Calculated properties

r²SCAN+D4 predicts that Ba₃In₂Zn (P4/mmm) has a cell volume per atom of 36.7 Å^3/atom.
HSE predicts that Tl₂PbCl₆ (P3̄m1) has a D_calc of 4.650 g/cm^3, an avg. NN distance r_NN of 2.694 Å, a cell length a of 7.279 Å, a c-axis length of 6.450 Å and a mean Tl-site bond distance (CN = 12) of 3.731 Å.
HSE predicts that Pd₉AlSn₂ (P3̄m1) has a calculated VBM–CBM gap of 0.00 eV.
r²SCAN predicts that La₄S₄TeSe (C2/m) has a D_calc of 4.247 g/cm^3, an avg. NN distance r_NN of 2.917 Å, a cell length a of 7.096 Å, a unit-cell edge length b of 14.17 Å, a c-axis length of 7.098 Å and a β (conventional cell) of 102.7 °.
r²SCAN+D3(BJ)-ATM predicts that CsKLi₂Sn₂S₄ (Cm) has a conduction-band effective mass of 0.37 mₑ.
MS0 gives Mg₂Zn₂Se₃Te (Cm) a conduction-band effective mass of 0.45 mₑ.
HSE gives Ba₃NiO₄ (R3̄c) a calculated VBM–CBM gap of 3.53 eV.
MACE-MPA-0 (machine-learned potential) gives Zr6C5 (C2/m) a cell volume per atom of 14.4 Å^3/atom.
GGA-PBEsol gives Cd₄PbS₃Te₂ (R3m) a formation energy per atom of -0.42 eV/atom.
HSE predicts that LaCo₂GeSi (I4mm) has a calculated VBM–CBM gap of 0.00 eV.
SevenNet-l3i5 (machine-learned potential) predicts that ScPt (Cmcm) (remark: without LO-TO splitting) has a highest Γ-point phonon frequency of 206 cm-1.
r²SCAN predicts that InHOSe (P2₁/m) has an ε(0) of 10.0.
r²SCAN gives Mg₂STe (I4̄2d) (under 3 GPa) a volumetric change of -5.419 %.
r²SCAN predicts that ScZnCoGa (F-43m) has a lowest optical phonon frequency at Γ (imaginary shown as negative) of 102.4 cm-1, a λ_ep of 0.750 and an electronic mean free path ℓ at 300 K of 2.245 nm.
PET-OMat-S (machine-learned potential) predicts that AlB₇N₈ (P3m1) ((0001) plane strained biaxially by +0.5%) has an E_strained − E_unstrained of 0.893 meV/atom and a direction-averaged in-plane stress σ_ip (positive for tension) of 4.307 GPa.
PET-OMat-S (machine-learned potential) gives Ga₄AlSb₅ (Imm2) a lowest optical phonon frequency at Γ (imaginary shown as negative) of 48.15 cm-1, a Tr(κ_L)/3 at 300 K of 22.58 W/mK and a directionally averaged lattice thermal conductivity at 300 K without isotope scattering of 22.96 W/mK.
HISS predicts that InAl3As4 (Pmm2) (on the lattice of InAl3P4) has a calculated VBM–CBM gap of 2.05 eV.
GGA-PBEsol predicts that Li₃F₂Cl (P3̄m1) has an ε(0) of 17.5.
r²SCAN gives Sn2PbO6 (Cm) a conduction-band effective mass of 0.23 mₑ.
LAK gives YLaAl₂Si₂ (P3̄m1) (at the lattice parameters of CaLaAl₂Si₂) a density of states within about 0.2 eV of the Fermi energy of 0.293 states/eV per atom.
optB88-vdW predicts that Zr2CN4 (P-3m1) has a cell volume per atom of 12.7 Å^3/atom.
Experimentally, unstrained YbNi4Cd (F-43m) has a = 6.983 Å. r²SCAN predicts that YbNi4Cd (F-43m) (-3% biaxial strain in the (111) plane) has a cell length a of 6.849 Å, a D_calc of 10.78 g/cm^3, an avg. NN distance r_NN of 2.523 Å, a shortest bond length from Yb to its first coordination sphere of 2.795 Å and a relative change in the (111) interplanar spacing of 2.409 %.
Hartree-Fock predicts that MgCd4S2Se3 (R3m) has a lowest optical phonon frequency at Γ (imaginary shown as negative) of 29.94 cm-1.
PET-MAD-S 1.6 (machine-learned potential) gives AuSb (I4/mmm) a formation energy per atom of 0.04 eV/atom.
HISS predicts that Hf4PtAg (P4/mmm) has a calculated VBM–CBM gap of 0.00 eV.
r²SCAN predicts that Li₂SnS₃ (Imm2) has a formation energy per atom of -1.06 eV/atom.
PBEsol+U gives Zn₆SnO₈ (Fm3̄m) a hole effective mass (harmonic mean over directions) of 0.827 mₑ, a modulus of rigidity (Hill average) of 64.88 GPa, a Young's modulus (Voigt–Reuss–Hill average) of 170.5 GPa, an elastic stiffness c11 of 215.3 GPa and an elastic stiffness c12 of 121.0 GPa.
HSE06+BSE gives Sr2CN2I2 (C2/m) (on the lattice of Ba2CN2I2) a binding energy E_b of the lowest-energy direct exciton of 1.071 eV, an energy of the first bright exciton of 4.107 eV and a refractive index at λ = 589 nm from the Bethe–Salpeter equation of 2.069.
Experimentally, unstrained HfSiO4 (amorphous) has a band gap of 6.0 eV. HSE gives HfSiO₄ (I4₁/a) (at the lattice parameters of HfGeO₄) a calculated VBM–CBM gap of 6.38 eV.
As measured, unstrained CdTe (F-43m) has a thermal conductivity of 6.3 W/(m K). r²SCAN gives sphalerite-type CdTe ((110) plane strained biaxially by -1%) a lowest optical phonon frequency at Γ (imaginary shown as negative) of 138.2 cm-1, a Tr(κ_L)/3 at 300 K of 6.184 W/mK and a directionally averaged lattice thermal conductivity at 300 K without isotope scattering of 6.337 W/mK.
r²SCAN+rVV10+SOC gives ZnPb₄Se₂Te₃ (I4̄m2) (at the lattice parameters of ZnHg₄Se₂Te₃) a density of states within about 0.2 eV of the Fermi energy of 0.157 states/eV per atom.
SG4 gives Rh₃In (Pm3̄m) a density of states within about 0.2 eV of the Fermi energy of 1.156 states/eV per atom and an avg. Fermi velocity v_F of 2.893 10⁵ m/s.